Task: estimate the r2SCAN+D3(BJ) result for Nb2CSe2 (P-3m1).
Answer: volume 17.2 Å³/atom

Q: What does r2SCAN meta-GGA give for TiV2Ta3Ge3 (Amm2)?
A: The volume is 15.7 Å³/atom.

Q: What does r2SCAN+D3(BJ)-ATM give for ordered Sr0.2Ca0.8O (C2/m)?
A: The volume is 14.3 Å³/atom.

Task: estimate the PET-OMat-S (machine-learned potential) result for Mn2Cu2N (P4/mmm).
Answer: volume 11.8 Å³/atom

Task: estimate the DFT (PBEsol) result for Co2 Ir1 Rh1 (I-4m2).
Answer: volume 12.0 Å³/atom

Task: estimate the DFT (PBEsol) result for Al4 Fe3 Mn4 Ti4 V1 (P-43m) (remark: doubtful).
Answer: volume 12.7 Å³/atom

Q: What does MACE-MPA-0 (machine-learned potential) give for Bi3 Na3 S8 Zr1 (R-3m)?
A: The volume is 25.4 Å³/atom.

Task: estimate the r2SCAN meta-GGA result for B2 PtAl (Pm-3m).
Answer: volume 14.4 Å³/atom

Task: estimate the MACE-MPA-0 (machine-learned potential) result for ZrCoGe (Pnma).
Answer: volume 15.7 Å³/atom

Task: estimate the HSE06+D3 result for As1 Au1 S1 (Pca21).
Answer: volume 21.9 Å³/atom

Task: estimate the DFT (PBEsol) result for F2 O2 Rb1 (C2/m).
Answer: volume 20.4 Å³/atom

Task: estimate the r2SCAN meta-GGA result for La2Sc2HfZrPt4 (C222).
Answer: volume 23.0 Å³/atom

Q: What does HSE06 hybrid DFT give for Rb3Lu2ScPo6 (C2/m)?
A: The volume is 38.4 Å³/atom.

Task: estimate the PET-MAD-S 1.6 (machine-learned potential) result for Au2 Y1 Zn5 (C2/m).
Answer: volume 17.7 Å³/atom

Task: estimate the DFT-LDA result for AgO (P42/mmc).
Answer: volume 13.8 Å³/atom
In experiments on AgO (C2/c), the volume is 13.33 Å³/atom (diffraction).

Task: estimate the DFT (PBEsol) result for Mo2 Ta3 W3 (Immm).
Answer: volume 16.2 Å³/atom

Task: estimate the r2SCAN meta-GGA result for Nb1 Ti1 (P4/nmm).
Answer: volume 17.6 Å³/atom

Q: What does r2SCAN+D3(BJ) give for Cu1 Sr1 Zn3 (Cmcm)?
A: The volume is 19.0 Å³/atom.

Q: What does r2SCAN meta-GGA give for Sc3Pd2Ga4 (P-6)?
A: The volume is 17.3 Å³/atom.

Task: estimate the MACE-MPA-0 (machine-learned potential) result for N4 Ta3 W1 (C2).
Answer: volume 10.7 Å³/atom

Q: What does DFT (PBEsol) give for Ba2GeNAs (P21/m)?
A: The volume is 25.9 Å³/atom.

Task: estimate the DFT (PBEsol) result for Au3 Pd8 (C2/m).
Answer: volume 15.2 Å³/atom

Task: estimate the HSE06 hybrid DFT result for La3 Ni4 O10 Y1 (Pm).
Answer: volume 12.7 Å³/atom

Task: estimate the MACE-MPA-0+D3(BJ) (machine-learned potential) result for Br4 Sb4 Se3 Te1 (P3m1).
Answer: volume 31.5 Å³/atom

Task: estimate the r2SCAN meta-GGA result for Cu2 Hg1 S2 Si1 Te2 (Fmm2).
Answer: volume 23.6 Å³/atom

Task: estimate the HSE06 hybrid DFT result for As1 Au3 K1 Na2 P1 (R3m).
Answer: volume 24.0 Å³/atom

Q: What does DFT (PBEsol) give for Ca2PtO4 (Pbam)?
A: The volume is 12.4 Å³/atom.

Q: What does HSE12s+SOC give for Bi3 Hf4 Sb5 (Fmm2)?
A: The volume is 25.0 Å³/atom.

Q: What does HSE06 hybrid DFT give for Mg4 S1 Te4 Zn1 (P1)?
A: The volume is 30.2 Å³/atom.

Task: estimate the PET-OMAD-S (machine-learned potential) result for Ti1 V1 W1 (P4/nmm).
Answer: volume 14.9 Å³/atom

Task: estimate the r2SCAN meta-GGA result for Mn2ZnAl (P4/mmm).
Answer: volume 13.6 Å³/atom

Task: estimate the r2SCAN meta-GGA result for Co1 Ge1 Si1 Ti1 (Pmn21).
Answer: volume 13.4 Å³/atom